Cu2S4TiZn in #121; GGA-PBEsol; electron effective mass: 1.07 m_e
Sr2Fe2OS2F2 in I4/mmm; PBEsol+SOC; magnetic moment: 0.86 μB/atom
C4TaV2W in #160; GGA-PBEsol; bulk modulus: 333 GPa
AlCuZr in #194; HSE; density of states within about 0.2 eV of the Fermi level: 0.565 states/eV per atom
InSe2Y in #166; GGA-PBEsol; elastic Debye temperature: 235.5 K
PSnSr in #129; HSE12s; volume: 28.5 Å³/atom
AuRbS2 in #47, cell parameters taken from KAuS2; MGGAC; calculated smallest direct gap: 1.519 eV
ScSnZr in #107; PET-OMat-S (machine-learned potential) (remark: doubtful: the cell is unstable against strain in DFT); elastic constant C11: 76.50 GPa; elastic constant C12: 107.9 GPa; elastic constant C13: 64.75 GPa; elastic constant C33: 113.9 GPa; elastic constant C44: 52.39 GPa
MnNiTaTi in #216, (001) biaxial strain, ε∥ = +1%, ε⊥ = 0; GGA-PBEsol; density of states within about 0.2 eV of the Fermi level: 1.102 states/eV per atom; mean Fermi velocity: 2.838 10⁵ m/s; energy relative to the unstrained cell: 3.817 meV/atom; mean in-plane stress, positive in tension: 4.431 GPa
CHfNTi in #51; WC (remark: doubtful: it includes the strain energy of another functional's geometry); formation energy: -1.20 eV/atom
NiCu7 in Fm-3m; r2SCAN+rVV10; volume: 11.1 Å³/atom
AgLaF4 in P4/mmm; PET-OMAD-S (machine-learned potential); bulk modulus: 166 GPa
Hg2SSe3Te2 in #8, biaxially strained by -0.75% in the (001) plane; HSE06+D3(BJ) (remark: without LO-TO splitting); highest zone-center phonon: 317 cm-1
AsBi3Y4 in #65; DFT-LDA; density of states within about 0.4 eV of the Fermi level: 0.180 states/eV per atom
CoNiZr2 in #11, biaxially strained by +0.5% in the (001) plane; EAM (force field) (remark: doubtful: it relaxed to a cell whose proportions differ from the given one's by over 8%); energy relative to the unstrained cell: 0.270 meV/atom; mean in-plane stress, positive in tension: 0.572 GPa
In2NZr6 in #225; HSE; lowest optical phonon at the zone centre (negative if imaginary): 44.11 cm⁻¹
AuLaPbSeTe2 in #63, cell parameters taken from PbLaAgSeTe2; LAK; calculated band gap: 1.01 eV
Pt2Mg3In in Pn-3m; PET-OMat-S (machine-learned potential); shear modulus (Hill average): 19.01 GPa; Young's modulus (Hill average): 52.62 GPa; highest zone-centre vibration of the computed cell: 263.7 cm⁻¹; energy of mixing from PtIn2 and PtMg2 in the Fm-3m structure: -23.06 meV/atom; Poisson's ratio (Hill average): 0.384; longitudinal speed of sound in a polycrystal: 3.663 km/s
AgAsSe2 in #160; LAK; volume: 23.3 Å³/atom [observed: AgAsSe2 (R-3m): volume 22.54 Å³/atom (diffraction)]
MgSb2 in #98; GGA-PBEsol; elastic constant C33: 60.79 GPa; elastic constant C44: 17.03 GPa; highest zone-centre vibration of the computed cell: 256.2 cm⁻¹; Poisson's ratio (Hill average): 0.335
Sn7C in Amm2; r²SCAN; lowest optical phonon at the zone centre (negative if imaginary): 26.53 cm⁻¹
InAl4P4Sb in R3m, on the lattice of InAl4P4As; optB86b-vdW; calculated band gap: 0.21 eV
CuPt3 in #139; DFT-LDA; density of states within about 0.2 eV of the Fermi level: 1.267 states/eV per atom
CaNO2Ta in #99; DD-r2SCANH; calculated smallest direct gap: 4.179 eV [observed: CaNO2Ta (perovskite, Pnma): optical gap 2.4 eV (powder, 298 K, diffuse reflectance onset)]